Calculated properties

MgFe₁₀V₆O₂₄ (C2/m) by DFT (r2SCAN) → modulus of rigidity 57 GPa, elastic modulus 155 GPa
Co2Fe6VO8(PO4)3 (Pm) by r²SCAN+U → modulus of rigidity 48 GPa, elastic modulus 128 GPa
Na3Cu4O8 (C2/m) by DFT (r2SCAN) → modulus of rigidity 33 GPa, elastic modulus 84 GPa
NiPd₄Cu₃ (Im3̄m) by DFT (r2SCAN) → modulus of rigidity 52 GPa, elastic modulus 142 GPa
La₂HfO₅ (Pnma) by DFT (r2SCAN) → modulus of rigidity 55 GPa, elastic modulus 143 GPa
NaY₂RuO₆ (P2₁/c) by DFT (r2SCAN) → modulus of rigidity 65 GPa, elastic modulus 165 GPa
NiFe₃O₅F (P2₁) by r²SCAN+U → modulus of rigidity 77 GPa, elastic modulus 204 GPa
Hg₃Cd₄Te₆I₂ (P3m1) by r²SCAN+rVV10 → modulus of rigidity 10 GPa, elastic modulus 26 GPa
Zr₁₂Ti₃MnRu₈O₄ (R3̄m) by DFT (r2SCAN) → modulus of rigidity 85 GPa, elastic modulus 222 GPa
LaTaN₂S (P4mm) by r²SCAN+D4 → modulus of rigidity 48 GPa, elastic modulus 126 GPa
Co2MnO3 (Imm2) by r²SCAN+U → modulus of rigidity 33 GPa, elastic modulus 91 GPa
Mn3SiO8 (C2/m) by DFT (r2SCAN) → modulus of rigidity 147 GPa, elastic modulus 373 GPa
BiThPaO₆ (Imm2) by DFT (r2SCAN) → modulus of rigidity 71 GPa, elastic modulus 189 GPa
Ti2V5Al (P4/mmm) by DFT (PBEsol) → modulus of rigidity 38 GPa, elastic modulus 104 GPa
Fe₆InRh₅O₁₈ (P3̄1m) by r²SCAN+U → modulus of rigidity 81 GPa, elastic modulus 215 GPa
Li₂BeSi₃ (I4̄2d) by DFT (r2SCAN) → modulus of rigidity 60.1 GPa, elastic modulus 140 GPa
NaSrP (P4/nmm) by DFT (r2SCAN) → modulus of rigidity 28 GPa, elastic modulus 69 GPa
CrGeV₂O₆ (R3) by r²SCAN+rVV10 → modulus of rigidity 113 GPa, elastic modulus 290 GPa
Mg₄Mo₂O₉ (C2/c) by r²SCAN+U → modulus of rigidity 72 GPa, elastic modulus 188 GPa
Na₃CdBiO (Cmcm) by r²SCAN+rVV10 → modulus of rigidity 14 GPa, elastic modulus 37 GPa
BiPt₂O₄ (I4₁/a) by DFT (r2SCAN) → modulus of rigidity 50 GPa, elastic modulus 136 GPa
BaSr₂PbO (P4/mmm) by r²SCAN+rVV10 → modulus of rigidity 35 GPa, elastic modulus 83 GPa
TiMn2 (R-3m) by DFT (r2SCAN) → modulus of rigidity 93 GPa, elastic modulus 192 GPa [observed: TiMn2 (P63/mmc): Young's modulus = 217 GPa (micro-indentation at room temperature)]
ZrTaOs₂ (Pm3̄m) by DFT (r2SCAN) → modulus of rigidity 37 GPa, elastic modulus 107 GPa
Sc7HfO4N4 (R-3m) by DFT (r2SCAN) → modulus of rigidity 144 GPa, elastic modulus 349 GPa
CuGaAlPN4 (I-4) by DFT (r2SCAN) → modulus of rigidity 116 GPa, elastic modulus 296 GPa
Tm2S3 (P63/mcm) by DFT (r2SCAN) → modulus of rigidity 30 GPa, elastic modulus 68 GPa
CrP2O7 (P21/c) by r²SCAN+U → modulus of rigidity 46 GPa, elastic modulus 116 GPa
KTlBiF₆ (Pmmm) by DFT (r2SCAN) → modulus of rigidity 24 GPa, elastic modulus 65 GPa
Mn8Ge (I4/mmm) by DFT (r2SCAN) → modulus of rigidity 51 GPa, elastic modulus 126 GPa
Zr(HPO₄)F₂ (P1̄) by r²SCAN+rVV10 → modulus of rigidity 19 GPa, elastic modulus 49 GPa
divanadium pentoxide (P2₁/m), non-spin-polarized by r²SCAN+U+rVV10 → modulus of rigidity 34.5 GPa, elastic modulus 86.5 GPa